Calculated properties

Q: What does HSE give for GaScP2 [P3m1]?
A: The theoretical direct band gap is 2.268 eV.

Task: estimate the PET-OMat-S (machine-learned potential) result for Ga2EuS2Se2 [Pm].
Answer: formation enthalpy -1.07 eV/atom

Task: estimate the GGA-PBEsol result for Ti2BiKO6 [Amm2] (on the lattice of KBiHf2O6).
Answer: electron band mass 1.00 m_0

Task: estimate the rVV10 result for Pt3S4Se2 [P-3m1].
Answer: formation enthalpy -0.42 eV/atom

Task: estimate the GGA-PBEsol result for AlSb [F-43m].
Answer: shear modulus (VRH average) 29.04 GPa, E_VRH 73.89 GPa, C11 80.91 GPa, C12 40.57 GPa and C44 37.09 GPa
Experiment gives it a shear modulus of 32.5 GPa (isotropic average), a Young's modulus of 79.4 GPa (zincblende, isotropic polycrystal average), a C11 of 89.39 GPa (sphalerite, 300 K, ultrasonic wave propagation), a C12 of 43.41 GPa (single crystal, 298 K) and a C44 of 41.55 GPa (sphalerite, 300 K, ultrasonic wave propagation).

Task: estimate the LAK result for a nanosheet of HfTe5 (-1.5% biaxial strain in its plane).
Answer: theoretical E_g 0.00 eV

Q: What does GGA-PBE give for Si2Bi2O [I4/mmm]?
A: The density is 5.310 g/cm3, the average nearest-neighbor distance is 2.136 Å, the lattice parameter a is 5.359 Å, the length of lattice vector c is 10.67 Å and the mean distance between the bismuth site and the 4 closest atoms is 2.867 Å.

Task: estimate the SevenNet-0 (machine-learned potential) result for FeAgSrO3 [P2/m].
Answer: average volume per atom 15.7 Å^3/atom

Q: What does PET-MAD-S 1.6 (machine-learned potential) give for α-Ti3C2Si (-0.75% biaxial strain in the (11-20) plane)?
A: The E_strain is 1.453 meV/atom and the avg. in-plane stress (+ = tension) is -2.629 GPa.

Q: What does GGA-PBE give for Fe2O3 [R-3c]?
A: The average volume per atom is 8.8 Å^3/atom.
When it is measured, the volume is 10.06 Å³/atom (diffraction).

Q: What does GGA-PBEsol give for baddeleyite-type TiO2?
A: The minimum distance from Ti to its nearest neighbors is 1.866 Å and the longest Ti bond length in the first coordination shell is 2.185 Å.

Q: What does vdW-DF2 give for Sn2S3Se [Pm]?
A: The formation enthalpy is -0.47 eV/atom.

Q: What does CHGNet 0.3.0 (machine-learned potential) give for TiZrSi2 [Pmc2_1] (+1% uniaxial strain along [100])?
A: The E_strain is 0.377 meV/atom and the axial stress under uniaxial loading (tensile positive) is 0.679 GPa.

Q: What does GW (G0W0 from PBE) give for GaInP2 [P3m1] (-0.8% biaxial strain in the (0001) plane)?
A: The theoretical E_g is 1.35 eV.
Experimentally, unstrained GaInP2 (phase not stated) has a band gap of 1.8 eV.

Task: estimate the optB86b-vdW result for SnGeS4 [P-3m1].
Answer: theoretical E_g 0.45 eV

Q: What does GGA-PBE give for B2 LiMg?
A: The N(E) within ~0.2 eV of E_F is 0.415 states/eV per atom, the mean magnitude of the group velocity on the Fermi surface is 9.253 10⁵ m/s, the shear modulus (VRH average) is 19.87 GPa, the E_VRH is 48.40 GPa and the C44 is 34.79 GPa.

Task: estimate the SevenNet-0 (machine-learned potential) result for PbHgBa [C2/m] (+1.5% biaxial strain in the (001) plane).
Answer: E_strain 1.741 meV/atom and avg. in-plane stress (+ = tension) 0.512 GPa

Q: What does PBEsol+U give for Pb3Ti2SnO9 [P4/mmm] (at 12 GPa)?
A: The theoretical E_g is 2.02 eV.

Task: estimate the revPBE result for ScN [Fm-3m] (at 9 GPa).
Answer: average volume per atom 11.2 Å^3/atom
In the lab, ScN (Fm-3m) at ambient pressure shows a volume of 10.94 Å³/atom (diffraction).

Task: estimate the vdW-DF-cx result for Au3CsO2 [P-3m1] (-0.75% biaxial strain in the (10-10) plane) (remark: doubtful: it relaxed to a cell whose proportions differ from the given one's by over 8%).
Answer: electron band mass 0.67 m_0

Task: estimate the DFT-LDA result for NbW2MoS5Te3 [Pm] (-3% biaxial strain in the (001) plane).
Answer: average volume per atom 19.2 Å^3/atom

Q: What does optB88-vdW give for Ti3Co2NiSi3 [Amm2] (+2.25% biaxial strain in the (001) plane)?
A: The theoretical E_g is 0.00 eV.

Task: estimate the GGA-PBEsol result for GeF2 [P2_12_12_1].
Answer: density 3.867 g/cm3, average nearest-neighbor distance 1.896 Å, lattice parameter a 4.885 Å, unit cell dimension b 4.917 Å, length of lattice vector c 7.911 Å and mean distance between the germanium site and the 4 closest atoms 2.055 Å
Experiment gives it a density of 3.64 g/cm³ (orthorhombic, 298 K) and a = 4.682, b = 5.158, c = 8.312 Å (diffraction, on the paper's own axes).

Task: estimate the GGA-PBE result for HfSnSi2O8 [I-4m2] (+4.5% shear strain between [100] and [001]).
Answer: E_strain 6.377 meV/atom and tangential stress 4.074 GPa